PdPtAu2Cu2In2 (space group C222) / DFT-r2SCAN / energy of formation: -0.27 eV per atom
ZnGaSbTe (space group #160) / DFT-r2SCAN (remark: without LO-TO splitting) / top optical phonon: 224 cm⁻¹
TiSn2 (space group #140) / DFT-PBEsol / energy of formation: -0.29 eV per atom
Cu2MgSnS4 (space group I-4) / HISS / calculated band gap: 1.91 eV [lab value: Cu2MgSnS4 (I-4): band gap = 1.55 eV (film, optical absorption)]